First-principles data

SevenNet-0+D3(BJ) (machine-learned potential) predicts that YSc4InN6 (space group Cm) has a volume of 12.0 Å³/atom.
PET-OMat-S (machine-learned potential) gives Mg3FeTe4 (space group P-4m2) a volume of 33.1 Å³/atom.
PET-OMAD-S (machine-learned potential) predicts that In3B3P5As (space group P3m1) (remark: without LO-TO splitting) has a top optical phonon of 701 cm-1.
r²SCAN gives AlBNP (space group P3m1) a hole mass (harmonic mean over directions) of 0.376 m_e.
SevenNet-0 (machine-learned potential) predicts that In3As2Sb (space group Cm) has a lowest optical phonon at the zone centre (negative if imaginary) of 37.88 cm⁻¹.
PET-OMAD-S (machine-learned potential) predicts that BaHfInGe2 (space group Cmmm) has a volume of 24.3 Å³/atom.
GGA-PBE gives Cs2NaInCl6 (space group Fm-3m) ((001) plane strained biaxially by -1.6%) (remark: doubtful) a hole mass (harmonic mean over directions) of 1.544 m_e.
GGA-PBE gives ordered Mg0.875Cd0.125O (space group P2/m) (in the unit cell of Mg7ZnO8) a hole mass (harmonic mean over directions) of 1.343 m_e.
GGA-PBE predicts that InNbZr2H6 (space group Amm2) (at 1.5 GPa) has a density of states within about 0.2 eV of the Fermi level of 0.425 states/eV per atom.
GGA-PBE predicts that ordered Na0.25Li1.75O (space group Cm) ((010) plane strained biaxially by +0.5%) has a mean electron mass of 0.66 m_e.
r²SCAN predicts that B20 PtAl (space group P213) has a density of states within about 0.2 eV of the Fermi level of 0.197 states/eV per atom, a shear modulus (Hill average) of 84.12 GPa, a Young's modulus (Hill average) of 222.1 GPa, an elastic constant C11 of 324.6 GPa, an elastic constant C12 of 146.6 GPa and an elastic constant C44 of 80.99 GPa.
r2SCAN+rVV10 predicts that PbSi3C2Ge2 (space group P3m1) has a volume of 16.4 Å³/atom.
PET-OMat-S (machine-learned potential) gives ordered VSn0.5Ge0.5 (space group Pmmm) a shear modulus (Hill average) of 50.29 GPa, a Young's modulus (Hill average) of 132.8 GPa, a Poisson's ratio (Hill average) of 0.320, a longitudinal speed of sound in a polycrystal of 5.055 km/s, a transverse speed of sound in a polycrystal of 2.599 km/s and an elastic Debye temperature of 341.4 K.
GGA-PBE predicts that 2H-CuInO2 (space group P63/mmc) (-0.8% biaxial strain in the (11-20) plane) has a lowest optical phonon at the zone centre (negative if imaginary) of 32.46 cm⁻¹.
GGA-PBEsol gives ordered W0.5Mo0.5Si2 (space group C2/m) (+3% uniaxial strain parallel to [001]) a longest distance from Mo to its first shell of neighbours of 2.622 Å and a mean transverse strain of -0.569 %.
GFN1-xTB (tight binding) gives GaB3N2P2 (space group Imm2) ((010)-plane biaxial strain: +1.6%, cell clamped out of plane) a theoretical smallest direct gap of 1.324 eV.
HSE predicts that HgTe (space group P3221) has a theoretical band gap of 1.15 eV. Measurements on HgTe (phase not stated) find a band gap of 0.0 eV (zero-gap material).
PET-MAD-S 1.6+D3(BJ) (machine-learned potential) predicts that 21R-SiC (space group R3m) has a volume of 10.2 Å³/atom. Experiment gives SiC (P3m1) a volume of 10.33 Å³/atom (diffraction).
optB88-vdW gives ordered CdS0.125Se0.375Te0.5 (space group C2/m) (remark: doubtful) a density of states within about 0.4 eV of the Fermi level of 0.271 states/eV per atom.
LAK gives ordered Si0.5Sn0.5 (space group I-4m2) an energy of formation of 0.70 eV/atom.
GFN1-xTB (tight binding) predicts that Bi5SbSe2Te7 (space group P3m1) ((0001) plane strained biaxially by +0.5%) has a volume of 29.1 Å³/atom.
GGA-PBEsol gives InLiO (space group P4/mmm) (at a pressure of 10 GPa) a volume of 11.9 Å³/atom.
r²SCAN predicts that Hf3Ti5N8 (space group Pmmm) (remark: doubtful: it includes the strain energy of another functional's geometry) has an energy of formation of -1.95 eV/atom.
PBE+U predicts that CsNiFeF6 (space group Imma) has a largest spin moment on one atom of 4.420 μB.
GGA-PBEsol predicts that Ba3Al2Si2 (space group Immm) ((010) plane strained biaxially by +3%) has a longest distance from Si to its first shell of neighbours of 2.577 Å and a strain normal to the (010) plane of -1.751 %.
GGA-PBE gives TaNbAsP (space group Imm2) a lattice constant a of 3.390 Å, a lattice constant b of 3.418 Å, a lattice constant c of 11.61 Å, a density of 9.374 g/cm³, a mean distance to the nearest neighbour of 2.563 Å and a shortest distance from P to its first shell of neighbours of 2.532 Å.
GGA-PBEsol predicts that an atomically thin sheet of TiSnS4 (isotropic in-plane strain of +1.2%) has an ionization energy of 6.42 eV.
rSCAN predicts that cubic CaTiO3 (space group Pm-3m) (remark: doubtful) has a hole mass (harmonic mean over directions) of 1.147 m_e.
GGA-PBE predicts that K4SnS4 (space group P-43m) (+1.5% biaxial strain in the (001) plane, other dimensions held) has a mean electron mass of 0.41 m_e.
GGA-PBE predicts that In5Al3N8 (space group P3m1) (+1.6% biaxial strain in the (0001) plane, other dimensions held) has a mean distance to the nearest neighbour of 2.035 Å, a shortest distance from N to its first shell of neighbours of 1.891 Å and a longest distance from N to its first shell of neighbours of 2.222 Å.
GGA-PBE predicts that AuGaPAs (space group Pm) has a density of states within about 0.4 eV of the Fermi level of 0.391 states/eV per atom.
GGA-PBE predicts that K3Au3Sb2 (space group R-3m) has a lattice constant a of 6.380 Å, a lattice constant c of 21.73 Å, a density of 6.187 g/cm³, a mean distance to the nearest neighbour of 3.069 Å, a shortest distance from Au to its first shell of neighbours of 2.696 Å and a longest distance from Au to its first shell of neighbours of 2.696 Å. Measurements on it find a = 6.198, c = 21.52 Å (diffraction).